HgZn3S2Se2 (space group Pm) by Stillinger-Weber (force field) -> frequency of the lowest Γ-point optical mode (negative values denote imaginary frequencies) 64.51 1/cm
MgLa2HfO6 (space group R-3) by PBEsol -> frequency of the lowest Γ-point optical mode (negative values denote imaginary frequencies) -60.40 1/cm, orientationally averaged electronic relative permittivity εr,∞ 4.750, zero-frequency electronic refractive index (directional average) 2.180, ne − no -0.102
RbTlPdF3Br (space group Pm, No. 6), biaxial ε∥ = +1%, (001) plane by r²SCAN -> frequency of the lowest Γ-point optical mode (negative values denote imaginary frequencies) 16.63 1/cm, orientationally averaged electronic relative permittivity εr,∞ 3.170, zero-frequency electronic refractive index (directional average) 1.781
Hf2ZrGa3Al6 (space group Fmmm, No. 69), biaxial ε∥ = -0.8%, (001) plane by PET-MAD-S 1.6 (machine-learned potential) -> frequency of the lowest Γ-point optical mode (negative values denote imaginary frequencies) 71.39 1/cm
In2GaP2As (space group I-4m2, No. 119), biaxial ε∥ = +1.5%, (001) plane by r²SCAN -> frequency of the lowest Γ-point optical mode (negative values denote imaginary frequencies) 59.10 1/cm, direction-averaged lattice contribution to the thermal conductivity at 300 K 22.03 W m⁻¹ K⁻¹, in-plane (⊥ c) lattice thermal conductivity at 300 K 24.38 W m⁻¹ K⁻¹, average lattice thermal conductivity of the isotopically pure crystal at 300 K 22.20 W m⁻¹ K⁻¹
SnTiO3 (space group P21/m, No. 11), biaxial ε∥ = +2.4%, (010) plane by rVV10 -> frequency of the lowest Γ-point optical mode (negative values denote imaginary frequencies) 54.40 1/cm
V3Cu2 (space group I4/mmm, No. 139) by r²SCAN -> frequency of the lowest Γ-point optical mode (negative values denote imaginary frequencies) 147.9 1/cm
Mg2AgGaTe4 (space group I-42m, No. 121) by PET-OMAD-S (machine-learned potential) -> frequency of the lowest Γ-point optical mode (negative values denote imaginary frequencies) 40.90 1/cm
ZrRu2Sb (space group P4/mmm, No. 123) by PBEsol -> frequency of the lowest Γ-point optical mode (negative values denote imaginary frequencies) 115.8 1/cm, phonon-induced electrical resistivity parallel to the basal plane at 300 K 81.65 μΩ cm, phonon-induced electrical resistivity in the c direction at 300 K 28.17 μΩ cm, electron-phonon coupling constant λ 0.468, mean free path of electrons at 300 K 4.234 nm
KSr2O6I (space group R-3) by r²SCAN -> frequency of the lowest Γ-point optical mode (negative values denote imaginary frequencies) 94.59 1/cm, orientationally averaged electronic relative permittivity εr,∞ 3.077, zero-frequency electronic refractive index (directional average) 1.754, ne − no 0.008
SrPdBi2O6 (space group R3, No. 146) by r²SCAN -> frequency of the lowest Γ-point optical mode (negative values denote imaginary frequencies) 58.99 1/cm, orientationally averaged electronic relative permittivity εr,∞ 6.958, zero-frequency electronic refractive index (directional average) 2.638
MgSn3O4 (space group Pmm2, No. 25) by r²SCAN+rVV10 -> frequency of the lowest Γ-point optical mode (negative values denote imaginary frequencies) 82.66 1/cm
Ga4AlSb2As3 (space group R3m, No. 160) by PBEsol -> frequency of the lowest Γ-point optical mode (negative values denote imaginary frequencies) 37.18 1/cm, direction-averaged lattice contribution to the thermal conductivity at 300 K 18.12 W m⁻¹ K⁻¹, in-plane (⊥ c) lattice thermal conductivity at 300 K 20.29 W m⁻¹ K⁻¹, lattice contribution to the c-axis thermal conductivity at 300 K 13.80 W m⁻¹ K⁻¹, average lattice thermal conductivity of the isotopically pure crystal at 300 K 18.46 W m⁻¹ K⁻¹
zircon-type yttrium orthovanadate by PBEsol -> frequency of the lowest Γ-point optical mode (negative values denote imaginary frequencies) 88.92 1/cm
LiLa2AuO2Se2 (space group P-4m2) by LDA -> frequency of the lowest Γ-point optical mode (negative values denote imaginary frequencies) 37.66 1/cm
Au3Zn2Al (space group Cmmm), at 2.5 GPa by HSE06 -> frequency of the lowest Γ-point optical mode (negative values denote imaginary frequencies) 15.39 1/cm
3R-Lu2CCl2, at 1.5 GPa by r²SCAN+D3(BJ) -> frequency of the lowest Γ-point optical mode (negative values denote imaginary frequencies) 94.68 1/cm
quicklime (space group P63/mmc, No. 194), biaxial ε∥ = +1.5%, (0001) plane by r²SCAN -> frequency of the lowest Γ-point optical mode (negative values denote imaginary frequencies) 175.1 1/cm, orientationally averaged electronic relative permittivity εr,∞ 3.582, zero-frequency electronic refractive index (directional average) 1.893, ne − no 0.018; vs experiment: unstrained CaO (Fm-3m): electronic permittivity 3.27, refractive index 1.83 (at 589.3 nm, 293 K)
Nb11Ru (space group Immm) by PBEsol -> frequency of the lowest Γ-point optical mode (negative values denote imaginary frequencies) 116.2 1/cm
W2VSi2C5 (space group P3m1, No. 156) by r²SCAN -> frequency of the lowest Γ-point optical mode (negative values denote imaginary frequencies) 56.25 1/cm
rhombohedral aluminum carbide, -1.5% [1-100] uniaxial strain by r²SCAN -> frequency of the lowest Γ-point optical mode (negative values denote imaginary frequencies) 177.9 1/cm, direction-averaged lattice contribution to the thermal conductivity at 300 K 30.45 W m⁻¹ K⁻¹, in-plane (⊥ c) lattice thermal conductivity at 300 K 31.60 W m⁻¹ K⁻¹, lattice contribution to the c-axis thermal conductivity at 300 K 28.15 W m⁻¹ K⁻¹, average lattice thermal conductivity of the isotopically pure crystal at 300 K 30.50 W m⁻¹ K⁻¹
hexagonal tungsten carbide, biaxial ε∥ = -1.5%, (11-20) plane by r²SCAN -> frequency of the lowest Γ-point optical mode (negative values denote imaginary frequencies) 608.1 1/cm
Bi4As2S3 (space group P-3m1, No. 164) by rVV10 -> frequency of the lowest Γ-point optical mode (negative values denote imaginary frequencies) -30.98 1/cm
Hf3Al2B4 (space group R32), +0.8% uniaxial strain along [1-100] by r²SCAN -> frequency of the lowest Γ-point optical mode (negative values denote imaginary frequencies) 113.5 1/cm
beta-indium monoselenide (space group P63/mmc, No. 194), +0.5% [11-20] uniaxial strain by LDA -> frequency of the lowest Γ-point optical mode (negative values denote imaginary frequencies) 15.53 1/cm
Sr2SeH2 (space group I4/mmm), on the lattice of Sr2TeH2 by r²SCAN -> frequency of the lowest Γ-point optical mode (negative values denote imaginary frequencies) 56.15 1/cm, orientationally averaged electronic relative permittivity εr,∞ 4.481, zero-frequency electronic refractive index (directional average) 2.117, ne − no -0.011
PtAuIn (space group Imma, No. 74) by PET-OMat-S (machine-learned potential) -> frequency of the lowest Γ-point optical mode (negative values denote imaginary frequencies) 36.27 1/cm
L10 VPt, -1% [001] uniaxial strain by optB88-vdW -> frequency of the lowest Γ-point optical mode (negative values denote imaginary frequencies) 165.3 1/cm
copper aluminum ditelluride (space group I-42d, No. 122) by PBEsol -> frequency of the lowest Γ-point optical mode (negative values denote imaginary frequencies) 56.98 1/cm, direction-averaged lattice contribution to the thermal conductivity at 300 K 12.29 W m⁻¹ K⁻¹, in-plane (⊥ c) lattice thermal conductivity at 300 K 12.44 W m⁻¹ K⁻¹, lattice contribution to the c-axis thermal conductivity at 300 K 12.00 W m⁻¹ K⁻¹, average lattice thermal conductivity of the isotopically pure crystal at 300 K 12.60 W m⁻¹ K⁻¹; vs experiment: thermal conductivity 5.6 W/(m K) (300 K, less the electrons' part), thermal conductivity 0.032 W/(cm K) (chalcopyrite)
TiRh4Al3 (space group I4/mmm, No. 139) by HSE06 -> frequency of the lowest Γ-point optical mode (negative values denote imaginary frequencies) 139.2 1/cm
NbSiSb (space group P4/nmm) by PET-MAD-S 1.6 (machine-learned potential) -> frequency of the lowest Γ-point optical mode (negative values denote imaginary frequencies) 117.2 1/cm
CaYNi2 (space group P4/mmm, No. 123) by PET-OMat-S (machine-learned potential) -> frequency of the lowest Γ-point optical mode (negative values denote imaginary frequencies) 91.98 1/cm